First-principles data

1. SrAg4Sb2 [R-3m], on the lattice of SrAg4Bi2: revPBE density of electronic states g(E) within roughly 0.2 eV on either side of the Fermi level 0.100 states/eV per atom
2. B2 MnPd: PBE (remark: not the ground state) density of electronic states g(E) within roughly 0.2 eV on either side of the Fermi level 0.544 states/eV per atom, average Fermi velocity 6.192 10⁵ m/s, spin polarisation near the Fermi level -39.24 %, largest atomic spin magnetic moment 3.873 Bohr magnetons; vs lab value: MnPd (CuAuI type, P4/mmm): ordered moment = 4.4 μB (for Mn, 298 K, neutron diffraction)
3. HfZrNbN$_3$ [I4mm], ε$_{biax}$ = +1.6% in the (001) plane: r²SCAN density of electronic states g(E) within roughly 0.2 eV on either side of the Fermi level 0.339 states/eV per atom, elastic strain energy 12.03 meV atom⁻¹, mean in-plane normal stress in the tension-positive convention 10.03 GPa
4. rock-salt vanadium nitride: PBEsol density of electronic states g(E) within roughly 0.2 eV on either side of the Fermi level 0.813 states/eV per atom, average Fermi velocity 4.377 10⁵ m/s, elastic constant C$_{12}$ 171.2 GPa, elastic constant C$_{44}$ 133.0 GPa; vs lab value: VN (Fm-3m): C44 = 133 GPa (film, line-focus acoustic microscopy); VN (cubic, Fm-3m): C12 = 121 GPa (epitaxial single-crystal film on MgO(001), 1.2 um thick, SAW velocity directional variation)
5. Co4GaGe3 [R3]: PBEsol density of electronic states g(E) within roughly 0.2 eV on either side of the Fermi level 0.738 states/eV per atom, spin polarisation near the Fermi level -47.21 %, largest atomic spin magnetic moment 0.263 Bohr magnetons
6. vanadium pentoxide [I4/mmm]: PBEsol density of electronic states g(E) within roughly 0.2 eV on either side of the Fermi level 0.291 states/eV per atom
7. PtCoB$_2$ [P2$_1$/m], constrained to the FeCoB$_2$ lattice: PBEsol density of electronic states g(E) within roughly 0.2 eV on either side of the Fermi level 0.509 states/eV per atom
8. niobium phosphide [Fm$\bar{3}$m]: PBE density of electronic states g(E) within roughly 0.2 eV on either side of the Fermi level 0.807 states/eV per atom, total-energy difference E − E_I41md 399.5 meV atom⁻¹
9. cupric oxide [P4$_2$/mmc]: PW91 density of electronic states g(E) within roughly 0.2 eV on either side of the Fermi level 0.563 states/eV per atom, average Fermi velocity 2.915 10⁵ m/s
10. cubic Laves phase NaAu$_2$, pressurized to 10 GPa: LDA (VWN) (remark: doubtful) density of electronic states g(E) within roughly 0.2 eV on either side of the Fermi level 0.211 states/eV per atom
11. YVS$_6$, nanosheet: LDA (remark: not the ground state; doubtful) density of electronic states g(E) within roughly 0.2 eV on either side of the Fermi level 0.314 states/eV per atom
12. Pb$_5$C$_4$Ge [R3m]: PBEsol density of electronic states g(E) within roughly 0.2 eV on either side of the Fermi level 0.189 states/eV per atom
13. HfSn [R$\bar{3}$m]: LDA density of electronic states g(E) within roughly 0.2 eV on either side of the Fermi level 0.731 states/eV per atom
14. Pb$_2$BiTaO$_6$ [P4/mmm], pressurized to 9 GPa: PBE density of electronic states g(E) within roughly 0.2 eV on either side of the Fermi level 0.211 states/eV per atom
15. TiWO5 [Amm2], -1.6% uniaxial strain along [010]: BLYP density of electronic states g(E) within roughly 0.2 eV on either side of the Fermi level 0.097 states/eV per atom, elastic strain energy 3.237 meV atom⁻¹, uniaxial stress (tension positive) -4.491 GPa
16. CuSnZn$_2$O$_4$ [C2/m]: LDA density of electronic states g(E) within roughly 0.2 eV on either side of the Fermi level 0.205 states/eV per atom
17. FeCo$_2$Sn$_3$ [Cmmm]: PBEsol density of electronic states g(E) within roughly 0.2 eV on either side of the Fermi level 1.043 states/eV per atom, spin polarisation near the Fermi level -59.55 %, largest atomic spin magnetic moment 1.414 Bohr magnetons
18. Hf$_2$VCN$_2$ [Imm2], ε$_{biax}$ = -4.5% in the (010) plane: WC (remark: not the ground state; doubtful) density of electronic states g(E) within roughly 0.2 eV on either side of the Fermi level 0.473 states/eV per atom
19. Al$_3$NSb$_2$ [P3m1], constrained to the Al$_3$NAs$_2$ lattice: TPSS density of electronic states g(E) within roughly 0.2 eV on either side of the Fermi level 0.298 states/eV per atom
20. BaPb [Cmcm], (001) in-plane biaxial strain of +1.6%, no out-of-plane cell relaxation: PBE density of electronic states g(E) within roughly 0.2 eV on either side of the Fermi level 0.434 states/eV per atom
21. zinc-blende iron mononitride [F$\bar{4}$3m], +1.6% uniaxial deformation along [110], cell otherwise fixed: PBEsol density of electronic states g(E) within roughly 0.2 eV on either side of the Fermi level 0.657 states/eV per atom, average Fermi velocity 3.645 10⁵ m/s, elastic strain energy 3.113 meV atom⁻¹, uniaxial stress (tension positive) 6.689 GPa
22. bismuth ferrite [R3m]: PBEsol density of electronic states g(E) within roughly 0.2 eV on either side of the Fermi level 0.549 states/eV per atom, spin polarisation near the Fermi level -58.59 %, largest atomic spin magnetic moment 2.836 Bohr magnetons; vs lab value: BiFeO3 (rhombohedrally distorted perovskite, R3c): ordered moment = 4.11 μB (single crystal, for Fe)
23. CuInSn$_2$ [P$\bar{6}$m2]: r2SCAN+rVV10 (remark: doubtful) density of electronic states g(E) within roughly 0.2 eV on either side of the Fermi level 0.397 states/eV per atom
24. ordered Ta$_{0.5}$Nb$_{0.5}$C [P$\bar{6}$m2]: WC density of electronic states g(E) within roughly 0.2 eV on either side of the Fermi level 0.450 states/eV per atom, average Fermi velocity 5.878 10⁵ m/s
25. Fe$_3$CoMn$_3$ [Cm], ε$_{biax}$ = +1% in the (100) plane: PBEsol (remark: doubtful) density of electronic states g(E) within roughly 0.2 eV on either side of the Fermi level 1.567 states/eV per atom, elastic strain energy 3.014 meV atom⁻¹, mean in-plane normal stress in the tension-positive convention 4.636 GPa
26. In2Ni3Sn2 [C2/m]: PBE density of electronic states g(E) within roughly 0.2 eV on either side of the Fermi level 0.603 states/eV per atom
27. BaPd$_2$As$_2$ [P4/mmm]: PBEsol density of electronic states g(E) within roughly 0.2 eV on either side of the Fermi level 0.423 states/eV per atom
28. niobium [Fm$\bar{3}$m]: rSCAN density of electronic states g(E) within roughly 0.2 eV on either side of the Fermi level 1.385 states/eV per atom
29. InSb [Pmmn], +0.5% biaxial strain in the (100) plane: r²SCAN density of electronic states g(E) within roughly 0.2 eV on either side of the Fermi level 0.603 states/eV per atom, average Fermi velocity 7.964 10⁵ m/s
30. Mo$_6$IrAu [Pm$\bar{3}$], ε$_{biax}$ = +3% in the (110) plane: r²SCAN density of electronic states g(E) within roughly 0.2 eV on either side of the Fermi level 0.974 states/eV per atom
31. CeCu2SiGe [I4mm], (100) plane strained biaxially by -1.6%: PBEsol (remark: doubtful) density of electronic states g(E) within roughly 0.2 eV on either side of the Fermi level 0.969 states/eV per atom, elastic strain energy 6.188 meV atom⁻¹
32. MnFeGaAs [P2$_1$], (010) in-plane biaxial strain of +2.25%, no out-of-plane cell relaxation: PBEsol density of electronic states g(E) within roughly 0.2 eV on either side of the Fermi level 0.681 states/eV per atom, spin polarisation near the Fermi level -56.64 %, largest atomic spin magnetic moment 2.059 Bohr magnetons, elastic strain energy 13.77 meV atom⁻¹, mean in-plane normal stress in the tension-positive convention 7.343 GPa